Calculated properties

zincblende Si₀.₅Ge₀.₅ (F4̄3m), +0.8% (001) biaxial strain; GFN1-xTB (tight binding); strain energy 1.062 meV atom⁻¹; mean in-plane normal stress in the tension-positive convention 0.910 GPa
PbMgSSe (P3m1); HSEsol; calculated bandgap 1.55 eV
ordered W₀.₅Mo₀.₅Se₂ (P6̄m2); GW (G0W0 from PBE); calculated bandgap 1.21 eV; vs experimental value: W0.5Mo0.5Se2 (monolayer, P63/mmc): optical gap 1.57 eV (monolayer, 300 K, photoluminescence)
In₅AlAs₆ (indium aluminum arsenide) (P4̄m2), external pressure of 6 GPa; GLLB-SC; calculated min. direct gap 0.960 eV
SrPbPI (Pmm2), in the unit cell of BaPbPI; PBE+D3(BJ) (remark: without LO-TO splitting); highest Γ-point phonon frequency 261 cm^-1
AgAsS2 (R-3m); DFT (PBE); formation enthalpy -0.03 eV/atom
YInGa₂N₄ (yttrium indium gallium nitride) (Cm); r2SCAN meta-GGA; mh* (harmonic average over directions) 0.582 m0
Cr-Pt-Ni compound Cr₅PtNi₄ (P4/mmm); SevenNet-0 (machine-learned potential); lowest zone-center optical phonon frequency (negative if imaginary) 53.75 cm^-1